Simulation summary

compound, space group, system, functional, computed min. direct gap [eV], experiment
KAg2PSe4 (1 0 0) surface, I-42m, 13.7 Å film, HSE06, 1.807, -
KNa2Sb, Fm-3m, -, PBEsol, 0.775, "band gap = 1.0 eV (cubic, p-type photocathode)"
TiGeO4 (1 0 0) surface, I-4m2, 7.4 Å film, HSE06, 4.786, -
Ba2ThS6 (1 0 0) surface, P42/nmc, 5.5 Å film, HSE06, 3.059, bulk Ba2ThS6 (P42/nmc): band gap = 2.46 eV (optical measurement)